Within DFT-HSE06, V4MoSi3C8 (space group P3m1, no. 156) is found to have a computed band gap of 0.00 eV. Experimentally, Zn2TiO4 (cubic inverse spinel, Fd-3m) has an optical gap of 3.44 eV (direct Tauc plot, phase assigned within multiphase powder, diffuse reflectance Tauc plot). zinc orthotitanate (Zn2TiO4) (space group I4/mmm, no. 139) was studied in HLE16, where its computed smallest direct gap equals 1.892 eV. hafnium silicon selenide (HfSiSe) (space group P4/nmm, no. 129) ((100) in-plane biaxial strain of +2%, no out-of-plane cell relaxation) was studied in DFT-r2SCAN, where its lowest optical phonon at the zone centre (negative if imaginary) equals 86.60 cm⁻¹. Within DFT-HSE06, BaSb7O9 (space group P4/mmm) is found to have a density of states within about 0.4 eV of the Fermi level of 0.118 states/eV per atom. Si5S6 (space group C2/m, no. 12) was studied in DFT-HSE06, where its computed band gap equals 0.00 eV. Within DFT-r2SCAN, antipolar orthorhombic hafnia (applied [001]–[010] shear of +3%) is found to have a mean distance to the nearest neighbour of 2.064 Å, a shortest distance from Hf to its first shell of neighbours of 2.023 Å and a longest distance from Hf to its first shell of neighbours of 2.217 Å. Within DFT-r2SCAN, Cu3CS4 (space group I-42m, no. 121) (under uniaxial strain of +1% in the [001] direction) is found to have a mean transverse strain of -0.377 %. Experimentally, WO3 (P6/mmm) has a volume of 14.99 Å³/atom (diffraction). h-tungsten(VI) oxide (space group P6/mmm, no. 191) was studied in DFT (LDA), where its volume equals 14.7 Å³ per atom. Experiment gives unstrained LaCuO3 (R-3c) a volume of 11.54 Å³/atom (diffraction). LaCuO3 (space group R-3c) (-1% uniaxial strain along [11-20]) was studied in DFT-PBEsol, where its volume equals 11.3 Å³ per atom. Within DFT-HSE06, strontium gold antimonide (SrAu4Sb4) (space group I4/m, no. 87) is found to have a density of states within about 0.2 eV of the Fermi level of 0.209 states/eV per atom. Experimentally, TlBr (Pm-3m) has a hole mass of 0.7 m_e (cubic, polaron). CsCl-type thallium(I) bromide (space group Pm-3m, no. 221) was studied in DFT-r2SCAN, where its hole mass (harmonic mean over directions) equals 0.412 m_e. SrAg4Zn intermetallic (space group P-6m2, no. 187) (+2% (0001) biaxial strain) was studied in optB88-vdW, where its volume equals 22.3 Å³ per atom. Within MACE-MPA-0 (machine-learned potential), La2Rh4CuBi3 intermetallic (space group P-4m2, no. 115) (remark: doubtful: it relaxed to a cell whose proportions differ from the given one's by over 8%) is found to have an elastic constant C44 of 20.05 GPa, a Poisson's ratio (Hill average) of 0.407, a longitudinal speed of sound in a polycrystal of 3.375 km/s, a transverse speed of sound in a polycrystal of 1.337 km/s and an elastic Debye temperature of 160.5 K. Within DFT-PBEsol, Pt2NiAgCu8 intermetallic (space group P2/m, no. 10) is found to have a density of states within about 0.4 eV of the Fermi level of 0.581 states/eV per atom. ErTi2Ga4 (space group I4/mmm) (+0.5% biaxial strain in the (001) plane) was studied in DFT-PBEsol, where its largest spin moment on one atom equals 2.540 μB. SrTaAsO6 (space group P312, no. 149) was studied in DFT-PBEsol (remark: doubtful), where its hole mass (harmonic mean over directions) equals 5.994 m_e. Within DFT-r2SCAN, dysprosium disilicate (Dy2Si2O7) (space group C2/m, no. 12) is found to have a magnetic moment of 0.91 μB per atom. Ti6MnCo (space group I4/mmm) (at 1.5 GPa) was studied in SevenNet-0 (machine-learned potential), where its volume equals 15.4 Å³ per atom. Within DFT-PBEsol, Fe4NiGa2 intermetallic (space group R-3m, no. 166) (-1.5% (0001) biaxial strain) (remark: doubtful) is found to have an energy relative to the unstrained cell of 7.646 meV/atom. Ga2B2P3Sb (space group R3m, no. 160) was studied in DFT-PBEsol, where its computed smallest direct gap equals 0.538 eV. Experiment gives unstrained Au (Fm-3m) a volume of 16.96 Å³/atom (diffraction). Within DFT (LDA), gold (Au) (+0.75% (111) biaxial strain) is found to have a volume of 16.6 Å³ per atom. Within rVV10, C7H3IN4 (space group P21) (at 3 GPa) is found to have an electron effective mass of 3.46 electron masses. InS (space group Fm-3m) (at 1.5 GPa) was studied in SG4, where its density of states within about 0.2 eV of the Fermi level equals 0.474 states/eV per atom and its mean Fermi velocity equals 8.133 10⁵ m/s. potassium strontium cadmium telluride (K2SrCd2Te4) (space group C2/m, no. 12) (-0.8% (010) biaxial strain) was studied in DFT-PBEsol (remark: doubtful), where its hole mass (harmonic mean over directions) equals 0.607 m_e. Within DFT-r2SCAN, lanthanum platinum selenide (La4PtSe3) (space group Cmmm, no. 65) (under uniaxial strain of +0.5% in the [010] direction) is found to have a longest distance from Se to its first shell of neighbours of 3.155 Å and a mean transverse strain of -0.096 %. Mg2GeSe4 (space group Fd-3m) was studied in DFT-PBEsol, where its longitudinal speed of sound in a polycrystal equals 4.435 km/s, its transverse speed of sound in a polycrystal equals 2.212 km/s and its elastic Debye temperature equals 260.4 K. Within LDA+SOC, ruthenium iron zinc carbide (RuFe2ZnC) (space group P4/mmm, no. 123) is found to have a magnetic moment of 0.69 μB per atom. Within AM05, Pt4Mn3Fe intermetallic (space group I4/mmm, no. 139) (remark: not the ground state) is found to have a magnetic moment of 1.90 μB per atom. Within DFT-PBEsol, TaWCSi (space group R3m, no. 160) is found to have a volume of 13.3 Å³ per atom. Within SevenNet-l3i5 (machine-learned potential), scandium zirconium oxide (Sc2Zr2O7) (space group Fd-3m, no. 227) (remark: without LO-TO splitting) is found to have a highest zone-center phonon of 763 cm⁻¹. Anh-B (Mg14Si5O24) (-1% (001) biaxial strain) was studied in DFT-PBEsol (remark: without LO-TO splitting), where its highest zone-center phonon equals 1034 cm⁻¹. Within DFT-HSE06, CSi5 (space group R32, no. 155) (-1% (0001) biaxial strain) is found to have a lattice constant a of 6.103 Å, a lattice constant c of 17.63 Å, a density of 2.670 g/cm³, a mean distance to the nearest neighbour of 2.018 Å, a shortest distance from C to its first shell of neighbours of 1.722 Å and a longest distance from C to its first shell of neighbours of 1.722 Å.